Simulation summary

Crystal & Space group & lab value & Method & Result \\
\hline
YFe2Sb2 & I4/mmm & - & DFT (PBE) & mass density 7.062 g/cm3; mean NN distance 2.754 Å; a-axis lattice constant 3.901 Å; c-axis lattice parameter 13.72 Å; average of the 8 shortest interatomic distances from the Y site 3.217 Å \\
Ba2ZrPbO6 & P4/mmm & - & DFT (PBEsol) & mass density 7.359 g/cm3; mean NN distance 2.271 Å; a-axis lattice constant 4.234 Å; c-axis lattice parameter 8.424 Å; average of the 6 shortest interatomic distances from the Pb site 2.129 Å \\
BaY2HfO6 & R32 & - & DFT (PBEsol) & mass density 6.540 g/cm3; mean NN distance 2.111 Å; a-axis lattice constant 5.943 Å; c-axis lattice parameter 14.68 Å; average of the 6 shortest interatomic distances from the Y site 2.248 Å \\
tetragonal Be12Ti & - & density 2.288 g/cm³ (X-ray density), a = 7.35 Å (Mn12Th type) & DFT (PBEsol) & mass density 2.351 g/cm3; mean NN distance 2.152 Å; a-axis lattice constant 7.297 Å; c-axis lattice parameter 4.140 Å; average of the 20 shortest interatomic distances from the Ti site 2.666 Å \\
BiSbN2Cl2 & Cmmm & - & DFT (PBE) & mass density 5.832 g/cm3; mean NN distance 2.365 Å; a-axis lattice constant 7.306 Å; lattice parameter b 10.24 Å; c-axis lattice parameter 3.272 Å; average of the 4 shortest interatomic distances from the Sb site 2.109 Å \\
germania & C2/c & GeO2 (amorphous, glass): density 3.65 g/cm³ & DFT (PBE) & mass density 3.486 g/cm3; a-axis lattice constant 9.251 Å; lattice parameter b 5.064 Å; c-axis lattice parameter 9.287 Å; ∠(a, c) of the conventional cell 113.6 ° \\
LaRu3Si2 & P6/mmm & a = 5.676, c = 3.558 Å (powder XRD at room temperature) & DFT (PBEsol) & mass density 8.442 g/cm3; mean NN distance 2.556 Å; a-axis lattice constant 5.614 Å; c-axis lattice parameter 3.591 Å; average of the 8 shortest interatomic distances from the Ru site 2.613 Å \\
GaInNSb & R3m & - & rev-vdW-DF2 & mass density 6.604 g/cm3; mean NN distance 2.236 Å; a-axis lattice constant 3.213 Å; c-axis lattice parameter 27.03 Å; mean first-shell distance at the In site 2.280 Å \\